DFT results

Crystal & Space group & Theory & Remark & Volume [Å³/atom] & lab value \\
\hline
Pb2 S3 Se3 Sn4 & No. 10 & PET-OMat-S (machine-learned potential) & - & 27.1 & - \\
S7 Se1 Sn2 Zr2 & No. 6 & rVV10 & - & 24.0 & - \\
Br4 Cs1 F4 Rb3 & No. 38 & HSE & - & 28.8 & - \\
Ag2 Ga2 In1 Sn3 & No. 21 & HSE & doubtful: it relaxed to a cell whose proportions differ from the given one's by over 8% & 22.5 & - \\
Ag2 S5 Sr2 Zr1 & No. 12 & HSE & - & 22.6 & - \\
In5 N6 Sc1 & No. 25 & HSE & - & 15.3 & - \\
Cu4 In3 Pb3 Ti6 & No. 38 & PET-OMat-S (machine-learned potential) & - & 18.4 & - \\
Pt2 Sc3 Sn3 & No. 189 & r²SCAN & - & 20.4 & - \\
Ca2 Pb1 Sn3 Sr2 Te8 & No. 12 & HSE & - & 34.3 & - \\
Cd2 Hg2 Mg1 S5 & No. 44 & GGA-PBEsol & - & 24.5 & - \\
Ba3Ti2O6 & I4/mmm & GGA-PBEsol & - & 15.3 & - \\
Mo1 Ta6 & No. 148 & PET-OMAD-S (machine-learned potential) & - & 17.3 & - \\
As4 Cd1 In2 Sn1 & No. 121 & r²SCAN & - & 28.5 & - \\
C3 Mo1 Ta2 Zr1 & No. 8 & PET-MAD-S 1.6 (machine-learned potential) & - & 12.4 & - \\
LiHSe (lithium hydrogen selenide) & No. 40 & GGA-PBEsol & - & 17.6 & - \\
At2 C1 Lu2 & No. 164 & r2SCAN+D3(BJ) & - & 26.6 & - \\
Au2 Cu1 & No. 139 & EAM (force field) & - & 14.9 & - \\
InSeO3F & P21/m & GGA-PBEsol & - & 14.9 & - \\
tetragonal BTO & - & optB88-vdW & - & 13.4 & volume = 12.81 Å³/atom (298 K, diffraction) \\
Cr1 Fe5 Pd2 & No. 139 & PET-OMat-S (machine-learned potential) & - & 12.7 & - \\
Al2 Co1 Cu1 Ni1 & No. 156 & GGA-PBEsol & - & 12.9 & - \\
La2 Lu1 Nb1 O7 & No. 40 & HSE & - & 14.1 & - \\
As1 Cu1 In2 Te2 & No. 22 & optB88-vdW & - & 31.0 & - \\
Ir2 Ni1 O6 & No. 136 & GGA-PBEsol & - & 10.1 & - \\